First-principles data

With PBEsol, we obtain for LuZrPt3Au in Cm (remark: doubtful: it includes the strain energy of another functional's geometry) an energy of mixing from LuZrAu4 and LuZrPt4 in the C2/m structure of -52.16 meV/atom.
Calculations on Ba$_{2}$CaPbTi$_{4}$O$_{12}$ in #107 with optB88-vdW (remark: doubtful: it includes the strain energy of another functional's geometry) yield an energy of mixing from BaPbTi2O6 and BaCaTi2O6 in the P4mm structure of 3.064 meV/atom.
Calculations on a (110) thin film of PtNiZn$_{2}$ (about 9 Å thick ({101} on the underlying tetragonal axes)) with PBE yield a work function of 4.84 eV.
With PBE, we obtain for ordered InAs$_{0.25}$P$_{0.75}$ in #215 a shear modulus (Hill average) of 29.57 GPa, a Young's modulus (Hill average) of 75.59 GPa, an energy of mixing from InAs and InP in the F-43m structure of 5.414 meV/atom, a Vickers hardness (empirical estimate) of 4.465 GPa and a longitudinal speed of sound in a polycrystal of 4.483 km/s.
Calculations on the (110) facet of zinc-blende gallium bismuthide (9.0 Å film) with PBEsol yield a surface energy of 0.42 J/m2.
With PBEsol, we obtain for SnZnMgGeO6 in R3, No. 146 a mean electron mass of 0.25 m_e.
With PET-OMat-S (machine-learned potential), we obtain for Ti4Ni3PtSi4 in P-43m a volume of 15.1 Å³/atom.
With LDA, we obtain for a two-dimensional structure of Hg$_{2}$PI in #160 (1 layer) a density of states within about 0.2 eV of the Fermi level of 0.054 states/eV per atom.
With PBEsol, we obtain for the (11$\bar{2}$0) facet of ordered InP$_{0.8}$Sb$_{0.2}$ in #160 (8.5 Å film) an ionization energy of 5.03 eV.
With PW91, we obtain for a sheet of Sb2Te3 a calculated widest gap near the Fermi level of 0.686 eV and a calculated gap between filled and empty levels of 0.686 eV.
With PBEsol, we obtain for the (001) facet of CaCl2-type calcium bromide in #58 (4.3 Å film) a surface energy of 0.23 J/m2.
With PBE, we obtain for HfTi$_{2}$SnO$_{8}$ in #156 (remark: doubtful: the cell and its end members may not have kept one structure) an energy of mixing from HfTi3O8 and HfSn3O8 in the P3m1 structure of -15.57 meV/atom.
Calculations on orthorhombic PdSn with PBEsol yield a volume of 18.9 Å³/atom. In the lab, PdSn (Pnma) shows a volume of 18.74 Å³/atom (diffraction).
Calculations on the (001) facet of KSbSe$_{2}$ in #13 (12.5 Å film) with r2SCAN (remark: doubtful: it includes the strain energy of another functional's geometry) yield a surface energy of 0.14 J/m2.
With MACE-MPA-0 (machine-learned potential), we obtain for a neutral $\mathrm{V_{Se}}$ center in a sheet of GeSb$_{2}$SeTe$_{3}$ (28-atom cell, from the pure elements) a defect formation energy of 1.16 eV.
Calculations on the (0001) facet of TaGe$_{2}$ (tantalum digermanide) in #180 (9.0 Å film) with r2SCAN yield a work function of 4.37 eV.